Calculated properties

Rb2CuMoCl6 (space group P-6m2, No. 187) / r²SCAN+rVV10 / site magnetic moment (max.): 1.69 μ_B / magnetisation μ0M: 0.00 T
Ti3Fe3BeGe2 (space group P-62m, No. 189) / r2SCAN / magnetic moment: 0.00 μB per atom
EuRh2B2 (space group I4/mmm, No. 139) / PBE / density ρ: 8.24 g/cc / energy above the convex hull of competing phases: 46 meV/atom / cohesive energy: 5.75 eV atom⁻¹ / N(EF): 0.46 per eV per atom
Cs2O (space group Pa-3, No. 205) / PBE / volume: 32.9 Å³ per atom; vs observed: Cs2O (R-3m): volume 33.10 Å³/atom (diffraction)
BeSiO3 (space group R-3c) / r2SCAN / theoretical energy gap: 7.05 eV
CsGaCl4 (space group P21/m, No. 11) / HSE06 / theoretical Eg^dir: 5.76 eV
FeAsS (space group P21/c) / PBE / volume: 14.4 Å³ per atom; vs observed: volume 14.62 Å³/atom (diffraction)
UIr2Be2 (space group I4/mmm, No. 139) / r2SCAN / site magnetic moment (max.): 2.21 μ_B / magnetisation μ0M: 0.00 T / modulus of the electron spin polarization P(EF): 0.0 % / ferromagnetic stabilization energy relative to the lowest competing magnetic order: -23.8 meV per magnetic atom
U2Pt2In (space group P4/mbm, No. 127) / r2SCAN / site magnetic moment (max.): 2.17 μ_B / magnetisation μ0M: 0.00 T / modulus of the electron spin polarization P(EF): 0.0 % / ferromagnetic stabilization energy relative to the lowest competing magnetic order: -20 meV per magnetic atom
InOH (space group Pmn21, No. 31) / rev-vdW-DF2 / theoretical minimum vertical gap of the isolated monolayer minus its band gap: 0.35 eV / monolayer ionization potential: 5.04 eV / ΔE_vac across an isolated layer: 0.00 eV / theoretical band gap shift of the free-standing single layer relative to the bulk: 1.91 eV / areal magnetization of an isolated monolayer: 0 μB per nm²
BaBe3O4 (space group P-62c) / r2SCAN / volume: 10.8 Å³ per atom
Cd4OF6 (space group P42/nmc, No. 137) / DD-r²SCANH with spin-orbit coupling / theoretical energy gap: 5.63 eV